compound; space group; system; functional; remark; result; lab value
TiWSi4; F222; -; MACE-MPA-0 (machine-learned potential); -; volume 13.7 Å³/atom; -
NbSiC₂; P3m1; -; PBE; -; energy of formation 0.10 eV/atom; -
MoCrN₂; P3̄m1; -; PET-OMat-S (machine-learned potential); -; lowest optical phonon at the zone centre (negative if imaginary) -43.97 cm⁻¹; -
TaCs₃O₈; I4̄2m; -; HSE06@PBE; -; calculated smallest direct gap 5.565 eV; -
Zr₃LaSi₄; Pm; -; r2SCAN; -; density of states within about 0.2 eV of the Fermi level 0.427 states/eV per atom; -
LaRbS₂; R3̄m; under biaxial strain of +2% in the (0001) plane, other dimensions fixed; PET-OMat-S (machine-learned potential); -; lowest optical phonon at the zone centre (negative if imaginary) 57.47 cm⁻¹; -
Sn₂PdAu; P3̄1m; under 4 GPa; PBE; doubtful; density of states within about 0.4 eV of the Fermi level 0.365 states/eV per atom; -
ordered GeS₀.₅Se₀.₅; R3̄m; -; PBE; doubtful: it includes the strain energy of another functional's geometry; energy of formation -0.20 eV/atom; -
Cd₂BaP₂; P3̄m1; (0001) plane strained biaxially by -0.8%; PBE; -; calculated band gap 0.78 eV; unstrained Cd2BaP2 (P-3m1): band gap 1.51 eV (extrapolated with Varshni's formula, for 0 K, by photoluminescence)
Ag2As2S3Te3; Cm; +0.5% biaxial strain in the (001) plane; PBE; -; "density of states within about 0.2 eV of the Fermi level 0.352 states/eV per atom; energy relative to the unstrained cell 0.015 meV/atom; mean in-plane stress, positive in tension 0.124 GPa"; -
Al₅In₂As₇; I4̄m2; -; PBE+D3; -; calculated smallest direct gap 1.109 eV; -
TiMo7; P2/m; -; AM05; -; energy of formation -0.08 eV/atom; -
FeNi₃; I4/mmm; under biaxial strain of +2.4% in the (001) plane, other dimensions fixed; EAM (force field); -; "energy relative to the unstrained cell 20.25 meV/atom; mean in-plane stress, positive in tension 11.32 GPa"; -
Ni₃PtGe₂Si₂; Pm; -; PBEsol; -; "shortest distance from Ge to its first shell of neighbours 2.369 Å; longest distance from Ge to its first shell of neighbours 2.778 Å"; -
PrN; Fm3̄m; (001) plane strained biaxially by +1%; PBEsol; -; "density of states within about 0.2 eV of the Fermi level 3.443 states/eV per atom; mean Fermi velocity 0.601 10⁵ m/s; spin polarisation near the Fermi level 93.72 %; largest spin moment on one atom 1.695 μB; energy relative to the unstrained cell 2.440 meV/atom; mean in-plane stress, positive in tension 2.732 GPa"; -
NaSbOSe; R3m; -; PBEsol; -; hole mass (harmonic mean over directions) 1.126 m_e; -
MoZrLi₂O₆; R3; -; PBE; -; hole mass (harmonic mean over directions) 2.149 m_e; -
alpha-Si₃N₄; P31c; (0001) plane strained biaxially by -1%; PBE+D3(BJ); -; calculated band gap 4.91 eV; unstrained Si3N4 (P31c): optical gap 5.6 eV (powder, diffuse reflectance edge)
ordered Mg₀.₄Zn₀.₆O; Cm; -; PBEsol+D3(BJ); doubtful: it includes the strain energy of another functional's geometry; energy of formation -2.09 eV/atom; -
BiCl; C2/m; -; HSE06@PBE; -; calculated smallest direct gap 0.959 eV; -
ordered Mg₀.₅Zn₀.₅Se; R3m; -; PBE+D4; -; "elastic constant C13 34.73 GPa; elastic constant C33 92.55 GPa; elastic constant C44 15.07 GPa"; -
Al₃Sc₄N₇; C2/m; -; HSE06; -; calculated band gap 1.40 eV; -
ordered ZnS₀.₅Se₀.₅; R3m; -0.8% [0001] uniaxial strain; HSE06@PBE; -; calculated band gap 2.62 eV; -
Zn₂Cd₃MgTe₆; P3m1; -; SevenNet-l3i5+D3(BJ) (machine-learned potential); -; "elastic constant C44 10.52 GPa; Poisson's ratio (Hill average) 0.365; longitudinal speed of sound in a polycrystal 3.262 km/s; transverse speed of sound in a polycrystal 1.503 km/s; elastic Debye temperature 158.2 K"; -
In2Ga3N3As2; R3m; -; LDA; -; density of states within about 0.2 eV of the Fermi level 0.181 states/eV per atom; -
AlB5N6; Amm2; -; PBE; -; calculated band gap 2.34 eV; -
V₂TiAg₆F₁₈; P1; -; PBE+U; -; volume 16.4 Å³/atom; -
PtP2SnSe6; C2; -1% uniaxial strain along [001]; HSE06@PBE; -; calculated band gap 1.05 eV; -
SbGaSe₂Te; R3m; -; LDA; doubtful: it includes the strain energy of another functional's geometry; energy of formation -0.24 eV/atom; -
Sc2InN3; I4/mmm; -2.25% uniaxial strain along [001], other dimensions held; PBE; -; "energy relative to the unstrained cell 6.560 meV/atom; uniaxial stress, positive in tension -7.804 GPa"; -
HfZrCN; Cm; (010) plane strained biaxially by +3%; LAK; -; density of states within about 0.2 eV of the Fermi level 0.243 states/eV per atom; -
rock-salt SrTe; Fm3̄m; (001) plane strained biaxially by +1.6%; LDA; -; lowest optical phonon at the zone centre (negative if imaginary) 111.5 cm⁻¹; -